1. LaY3Al8 in C2/m: PET-OMat-S (machine-learned potential) bulk modulus 71 GPa
2. TaTe2, sheet: DFT (PBE) lowest optical phonon at the zone centre (negative if imaginary) 104.2 cm⁻¹
3. PtMoTe4 in P-6m2, -2% biaxial strain in the (0001) plane: rev-vdW-DF2 volume 25.1 Å³/atom
4. Ta2Si in I4/mcm, No. 140, (100) plane strained biaxially by -1%: MACE-MPA-0 (machine-learned potential) (remark: without LO-TO splitting) highest zone-center phonon 388 cm-1
5. RhPtAl2 in P4/mmm, No. 123: PW91 (remark: doubtful: it includes the strain energy of another functional's geometry) formation energy -0.97 eV/atom
6. cubic perovskite SrFeO3, spin-paired calculation: revTPSS (remark: doubtful: it includes the strain energy of another functional's geometry) energy relative to the ferromagnetic start 1117 meV per Fe atom
7. Ba2BiTaO6 in Pmm2, No. 25, (100) plane strained biaxially by +4.5%: DFT (PBE) energy relative to the unstrained cell 20.32 meV/atom, mean in-plane stress, positive in tension 3.729 GPa
8. CaZn2P2 in P-3m1, No. 164, in the CaZn2As2 lattice: DFT (PBEsol) lowest optical phonon at the zone centre (negative if imaginary) 79.03 cm⁻¹
9. CaPb3I8, sheet, strained +1.5% along both in-plane axes: DFT (PBE) mean distance to the nearest neighbour 3.225 Å, height between the outermost atoms 3.663 Å, shortest distance from Pb to its first shell of neighbours 3.283 Å, longest distance from Pb to its first shell of neighbours 3.285 Å
10. PtNiO2 in R-3m, No. 166: DFT (PBEsol) (remark: not the ground state; doubtful) mean Fermi velocity 3.581 10⁵ m/s
11. Si7C4Ge3 in Imm2, No. 44, (001) plane strained biaxially by -1.2%: DFT (PBEsol) density of states within about 0.4 eV of the Fermi level 0.169 states/eV per atom, mean in-plane stress, positive in tension -2.907 GPa
12. Ga2AlSb2As in P3m1: PET-OMat-S (machine-learned potential) formation energy -0.21 eV/atom
13. Bi2FeAlO6 in R3: MACE-MPA-0 (machine-learned potential) volume 12.4 Å³/atom
14. LiCl in P63mc, at 3 GPa: DFT-LDA volume 17.6 Å³/atom [lab value: LiCl (Fm-3m) at ambient pressure: volume 17.00 Å³/atom (diffraction)]
15. RbKMnF4 in I4mm, No. 107: SevenNet-0+D3(BJ) (machine-learned potential) lowest optical phonon at the zone centre (negative if imaginary) 76.56 cm⁻¹
16. In3GaSe4 in I-42m, No. 121: DFT-LDA formation energy -0.43 eV/atom